DFT results

[DFT-PBEsol] CdSn3O4, isolated sheet, in-plane uniaxial ε = +2%, ⊥ shortest lattice translation, other dimensions kept constant: computed band gap Eg = 1.79 eV
[DFT-PBEsol] ordered HfGe0.5Si0.5O4 in I-4m2, tetragonal, in the Hf2SnSiO8 lattice: computed band gap Eg = 4.16 eV
[vdW-DF-C09] PdCo2Ni in Pmm2, orthorhombic: computed band gap Eg = 0.00 eV
[PBE0] SnGe2C3 in Imm2: computed band gap Eg = 2.79 eV
[HSE06@PBE] BaPbN2C2S2Cl2 in Pm, monoclinic, -0.8% strain applied along the [010] axis: computed band gap Eg = 3.81 eV
[WC] IrCu5 in R-3m, rhombohedral, under 1.5 GPa pressure: computed band gap Eg = 0.00 eV
[HSE06@PBE] tungsten(IV) sulfide, isolated sheet: computed band gap Eg = 2.34 eV
[GW (G0W0 from PBE)] Ga2SeS in Pmn21: computed band gap Eg = 2.51 eV
[PBE+D3(BJ)] HfSnSSe3 in P3m1, trigonal, under 1.5 GPa pressure: computed band gap Eg = 0.16 eV
[WC] NaLaTi2O6 in I-42m: computed band gap Eg = 2.11 eV
[GLLB-SC] ordered CuScS1.5Se0.5 in C2, monoclinic, under 1.5 GPa pressure: computed band gap Eg = 2.64 eV
[HSE06@PBE] Pb2CaCl6 in I4/mmm, tetragonal: computed band gap Eg = 3.70 eV
[DFT-PBE] spinel CdCr2O4 in Fd-3m: computed band gap Eg = 1.08 eV
[HSEsol] SbAlP2 in P-4m2, tetragonal, in the GaAlP2 lattice: computed band gap Eg = 0.00 eV
[DFT-PBE] GeSi3O8 in Imm2: computed band gap Eg = 3.57 eV
[DFT-PBE] LaSnAlTiO6 in F-43m, cubic: computed band gap Eg = 2.01 eV
[DFT-PBE] ZrTiN in Cmmm, orthorhombic: computed band gap Eg = 0.00 eV
[DFT-PBEsol] ordered LiTa0.5Nb0.5O3 in C2, monoclinic: computed band gap Eg = 3.76 eV
[HSE06@PBE] ordered Ga0.25Al0.75As in Amm2, orthorhombic, +3% strain applied along the [100] axis: computed band gap Eg = 1.61 eV; vs measured: unstrained Ga0.25Al0.75As (alloy, F-43m): band gap 2.0 eV (300 K, indirect, Schottky barrier photoresponse)
[DFT-PBEsol] Ti4In2CN in P-3m1, -3% uniaxial strain along [11-20]: computed band gap Eg = 0.00 eV
[HSE06@PBE] trizinc diphosphide in Ia-3, cubic, under 15 GPa pressure: computed band gap Eg = 0.86 eV; vs measured: Zn3P2 (P42/nmc) at ambient pressure: band gap 1.5 eV (300 K, direct)
[AM05] CuFePt2F12 in P-1: computed band gap Eg = 0.00 eV
[PBE0] ordered AlP0.5As0.5 in Cm, monoclinic, under 1.5 GPa pressure: computed band gap Eg = 2.79 eV
[DFT-HSE06] LiSbTe2 in C2/m, monoclinic: computed band gap Eg = 0.92 eV
[HSE06@PBE] Al3As2Sb in Cm, monoclinic, biaxially strained by +3% in the (001) plane, cell otherwise fixed: computed band gap Eg = 1.75 eV
[DFT-PBE] ordered CdS0.75Te0.25 in Amm2, orthorhombic, +1% equibiaxial strain in (010): computed band gap Eg = 0.26 eV
[DFT-PBEsol] Sc2YGaSiO8 in Cm, monoclinic: computed band gap Eg = 3.27 eV
[HSE06@PBE] Ge2SiN4 in I-42d, tetragonal, -1.5% equibiaxial strain in (100): computed band gap Eg = 4.23 eV
[DFT-HSE06] HfZr2TiS8 in Pmm2: computed band gap Eg = 0.00 eV
[GW (G0W0 from PBE)] MgZn2O3 in P-3m1: computed band gap Eg = 3.41 eV; vs measured: MgZn2O3 (alloy, P63mc): band gap 3.99 eV (film, optical transmission)
[DFT-PBEsol] ordered Hg0.5Zn0.5Se in P3m1, trigonal, -1.6% equibiaxial strain in (10-10): computed band gap Eg = 0.00 eV
[DFT (LDA)] ordered Ba0.5Ca0.5TiO3 in Amm2, orthorhombic, biaxially strained by -1.5% in the (001) plane, cell otherwise fixed: computed band gap Eg = 1.94 eV